DFT results

TiSn2O4 in P42/mbc; r2SCAN+rVV10; magnetic moment 0.00 μB/atom
beta-MoGe2 in I4/mmm; PBEsol; E_form -0.24 eV/atom
MgCr2O4 in Fd-3m; r2SCAN; mean atomic volume 10.3 Å³/atom [observed: volume = 10.32 Å³/atom (293 K, diffraction)]
LiScSb4O8 in P-4b2; r2SCAN+rVV10; calculated bandgap 2.79 eV
Sm7ScMo6O30 in R-3, temperature: 300; r2SCAN+U; largest principal value of the r2SCAN+U BTE lattice thermal conductivity tensor at 300 K 1.62 W m⁻¹ K⁻¹; directionally averaged isotopically pure lattice thermal conductivity κ_lat at 300 K from the Boltzmann transport equation with r²SCAN+U 1.52 W m⁻¹ K⁻¹; Γ_4ph/Γ_total of heat-carrying phonons at 300 K (r2SCAN+U, BTE) 20.1 %; thermal-conductivity-weighted median phonon mean free path Λ50 at 300 K (Boltzmann transport, r2SCAN with Hubbard U) 9.7 nm; BTE-calculated LTC along the a axis at 300 K using r2SCAN+U 1.47 W m⁻¹ K⁻¹; b-axis κL at 300 K from the phonon BTE with r2SCAN+U 1.47 W m⁻¹ K⁻¹
lithium carbide (Li2C2) in Immm; r2SCAN+rVV10; theoretical density 1.36 g/cm³; ΔE vs. competing phases 20 meV per atom; cohesive energy of the solid 4.73 eV/atom [observed: density = 1.3 g/cm³ (orthorhombic)]
SnGeSeS in Pmc21, temperature: 300, mass of: Sn, mass: 72.6; Boltzmann equation in r2SCAN+rVV10, with Sn's mass set to 72.6; off-diagonal share of the phonon thermal conductivity at 300 K from r2SCAN Boltzmann transport with one atomic species assigned a different mass 2.94 %; four-phonon contribution to the total scattering rate of heat-carrying phonons at 300 K with one element's mass modified (BTE, r2SCAN) 11.6 %; κ-weighted median phonon MFP at 300 K with mass substitution on one element (Boltzmann transport, r2SCAN meta-GGA) 13.1 nm; κL along a at 300 K (BTE, r2SCAN, one element's mass modified) 4.53 W m⁻¹ K⁻¹; b-axis lattice thermal conductivity at 300 K (BTE, r2SCAN) with the atomic mass of one element changed 1.76 W m⁻¹ K⁻¹; c-axis lattice thermal conductivity at 300 K from the Boltzmann transport equation in r2SCAN with the atomic mass of one element altered 1.27 W m⁻¹ K⁻¹
C40 tantalum disilicide in P6222; r2SCAN, at 300 K with vibrations; mean atomic volume at T = 300 K (r²SCAN, lattice vibrations included) 14.53 Å³/atom [observed: volume = 14.47 Å³/atom (diffraction)]
Tl2ZnSiTe4 in I-42m; HSE06; mean atomic volume 31.4 Å³/atom
Ba3Sn2O5S2 in P4/mmm; HSE06; calculated direct band gap 1.50 eV
Li4Nd3Ge4 in Immm; r2SCAN; K0 61 GPa
Zr2CN in Fd-3m; r2SCAN; E_form -1.53 eV/atom
LuScTe2 in P-3m1, spin-orbit: if heavy; the Boltzmann equation for a metal (on r2SCAN's electron-phonon coupling, with PBEsol's spin-orbit correction); resistivity due to phonon scattering at 300 K, calculated with the r2SCAN functional and any correction for spin-orbit interaction 48.77 μΩ cm; electrical resistivity due to phonon scattering at 300 K in the direction of highest conductivity (r²SCAN plus any spin-orbit coupling correction) 34.33 μΩ cm; resistivity anisotropy ρ_max/ρ_min (r2SCAN, with any spin-orbit correction) 1.80; r2SCAN electron mean free path at 300 K, including any spin-orbit correction 4.4 nm; electron momentum relaxation time at 300 K (Drude model) 9.8 fs; r2SCAN resistivity of a square wire of width 8 nm at 300 K, including any spin-orbit correction 45.6 μΩ cm
BeCd2ZnAs8 in C222, (311) surface; r2SCAN+rVV10; surface energy per unit area 0.70 J/m²
BaCaAlTaO6 in F-43m; r2SCAN; mean atomic volume 12.0 Å³/atom
CsLiZn2Te3 in P42/mmc; r2SCAN+rVV10; magnetic moment 0.00 μB/atom